First-principles data

- delafossite ScCuO2 (space group R-3m), Pt substituting for Sc, 1 in 7: r2SCAN+rVV10 theoretical widest gap near the Fermi level 1.075 eV, theoretical gap between filled and empty levels 0.000 eV [measured: undoped ScCuO2 (3-layer polytype, R-3m): optical gap 3.88 eV (powder, UV-vis absorption spectra)]
- orthorhombic PtMo5Nb6(001) surface (space group #71), 6.8 Å thick film: DFT (PBEsol) surface energy 3.17 J/m2
- Ni2H (space group P-3m1), neutral H vacancy, 27-atom cell, Ni-rich: hybrid DFT (HSE06) (remark: doubtful: it includes the strain energy of another functional's geometry) formation energy -2.13 eV
- monoclinic Hf4SSe3Te4 (space group #6), Sc at the Hf position (site 3 of 4), substitution level 1/8: HSE06+D3(BJ) theoretical gap between filled and empty levels 0.000 eV
- monoclinic Cu3YP2 (space group #12): HSEsol theoretical band gap 0.00 eV
- orthorhombic TiHf3S4 (space group #42): v2-sregTM density of states within about 0.4 eV of the Fermi level 0.164 states/eV per atom
- tetragonal AgCa2(100) surface (space group #140), 14.8 Å thick film: PET-OMAD-S (machine-learned potential) surface energy 0.60 J/m2
- haradaite (VSrSi2O7), P at the O position (site 4 of 4), substitution level 1/28: DFT (PBEsol) net spin moment of the cell 3 μB, largest spin moment on one atom 0.699 μB
- monoclinic V2Ga2O7(010) surface (space group #12), 12.8 Å thick film: DFT (LDA) (remark: doubtful: it includes the strain energy of another functional's geometry) surface energy 1.22 J/m2
- tetragonal InAgMg2Se4 (space group #121), Au at the Mg position, dopant: Au, 6.25%: DFT (r2SCAN) theoretical widest gap near the Fermi level 1.101 eV, theoretical gap between filled and empty levels 0.171 eV
- monoclinic GaAl2Tl3Se4Te2 (space group #8): r2SCAN+D3(BJ) volume 29.9 Å³/atom
- hexagonal AlGa2Y6 (space group #189): DFT (r2SCAN) formation energy -0.42 eV/atom
- tetragonal copper zinc tin sulphide (space group #82), Sc at the Zn position, substitution level 1/4: vdW-DF2 theoretical widest gap near the Fermi level 0.381 eV, theoretical gap between filled and empty levels 0.000 eV
- PtNi3Si5 (space group P3m1), In substituting for Si (site 5 of 5), 1 in 20: PET-OMat-S (machine-learned potential) substitution energy 1.39 eV
- tetragonal Pt3RhZr2Si4 (space group #115), W at the Zr position, substitution level 1/8: DFT (r2SCAN) substitution energy 4.27 eV
- cubic ZrAg3KSe4 (space group #215), Cd at the Ag position, dopant: Cd, 8.33%: r2SCAN+D3(BJ) (remark: doubtful: the moment doesn't fit the electron count, so bands are partly filled on this k-mesh) net spin moment of the cell 0.750 μB, largest spin moment on one atom 0.104 μB
- Ag3Sn (space group P63/mmc), (0001) surface, 9.5 Å film: r2SCAN+rVV10 (remark: doubtful) work function 4.44 eV
- GaInCa3, (001) film, thickness ≈ 8 Å, indexed as {110} in the underlying tetragonal cell, Li substituted for the outermost Ca: HISS work function 3.64 eV
- trigonal Sc2Se (space group #164), neutral Sc self-interstitial, simulation box of 27 atoms: DFT (PBEsol) (remark: doubtful: a label or description may not fit the structure that was computed) density of states within about 0.4 eV of the Fermi level 1.005 states/eV per atom
- Cd3Zn3S4Te2 (space group P3m1), Cl substituting for Te (site 2 of 2), 1 in 8: hybrid DFT (HSE06) (remark: doubtful: it includes the strain energy of another functional's geometry) substitution energy 0.64 eV
- trigonal PdCo2La6(11-20) surface (space group #162), 7.0 Å thick film: hybrid DFT (HSE06) (remark: doubtful: it includes the strain energy of another functional's geometry) surface energy 0.80 J/m2
- monoclinic BiSb5SeTe8 (space group #8), sheet, thickness 1 layer: r2SCAN+rVV10 (remark: doubtful: it includes the strain energy of another functional's geometry) formation energy -0.11 eV/atom
- Mg2ScAu4Al (space group R-3m), neutral Sc vacancy, 32-atom cell: hybrid DFT (HSE06) density of states within about 0.4 eV of the Fermi level 0.319 states/eV per atom
- monoclinic SnHf3O8 (space group #3): hybrid DFT (HSE06) mean distance from Sn to its 6 nearest neighbours 2.071 Å, mean distance from Hf to its 6 nearest neighbours 2.083 Å